DFT results

## C₃CoN₃Sr₃ [No. 176]
r²SCAN results
volume per atom: 17.6 Å³/atom

## Co₂Cu [No. 71]
r²SCAN results
volume per atom: 11.0 Å³/atom

## Sb₂Sn₃Te₂ [No. 166]
r²SCAN results
volume per atom: 30.4 Å³/atom

## GdNiO₃ [No. 62]
r²SCAN results
volume per atom: 10.7 Å³/atom

## O₇Ti₂Tl₂ [No. 19]
r²SCAN results
volume per atom: 11.9 Å³/atom

## Bi₂Sb₂Te₃ [No. 166]
r2SCAN+rVV10 results
volume per atom: 33.6 Å³/atom

## CrNbO4 [I41md]
r2SCAN+U results
volume per atom: 10.9 Å³/atom

## HNa [No. 225]
r2SCAN+rVV10 results
volume per atom: 13.6 Å³/atom
experimental value: volume = 14.53 Å³/atom (diffraction)

## AlBHfO₅ [No. 2]
r²SCAN results
volume per atom: 9.0 Å³/atom

## BaRu₂Si₂ [No. 70]
r²SCAN results
volume per atom: 20.3 Å³/atom

## Au5HgSi [P4/mmm]
r²SCAN results
volume per atom: 18.1 Å³/atom

## Cu6Pd3Te5 [I4/mmm]
vdW-DF-cx results
volume per atom: 18.4 Å³/atom